Simulation summary

Crystal; Symmetry; System; Method; Remark; Result; expt.
Hf2Ru; P-3m1, trigonal; neutral Hf vacancy defect (Vac_{Hf}), Hf-rich limit; PBEsol; -; formation enthalpy -0.56 eV; -
YbNiIn2(135) slab; Cmcm, orthorhombic; -; r²SCAN; on (135), next to Ni and Yb; r2SCAN energy of CH4 fragments coadsorbed on neighboring sites -0.13 eV; -
Ti5WAlSnO; Pmn21, orthorhombic; -; PBEsol; -; K0 158 GPa; -
Cs3Mg2ZnAs3(001) slab; C2/m, monoclinic; -; band alignment in G0W0 (on r2SCAN's bands); -; "G0W0 ionization potential 2.05 eV; one-shot GW electron affinity at the most stable facet 0.18 eV"; -
Ba3BiO5; P21; -; r2SCAN+rVV10; -; net spin moment 0.00 μB per atom; -
KCaAs; P4/nmm, tetragonal; -; r²SCAN; -; "shear modulus μ 12 GPa; modulus of elasticity 30 GPa"; -
double perovskite Ba2NiMoO6; Fm-3m; -; r2SCAN+U; -; mean atomic volume 13.1 Å³ per atom; volume 13.03 Å³/atom (diffraction)
Sc2WO6; Pbcn, orthorhombic; -; r²SCAN; -; "shear modulus μ 77 GPa; modulus of elasticity 203 GPa"; -
TiTa3Si2(131) slab; Cmmm, orthorhombic; -; r²SCAN; -; surface energy σ 2.66 J/m²; -
beta-NaFeO2-type LiGaS2; -; -; a fit to the RPA's screening (on r2SCAN's bands); -; inverse screening radius 1.22 Å⁻¹; -
IrPdSi; F-43m; -; r²SCAN; -; formation energy per atom -0.63 eV atom⁻¹; -
KSc20Se30; P2/m, monoclinic; -; r²SCAN; -; formation energy per atom -1.93 eV atom⁻¹; -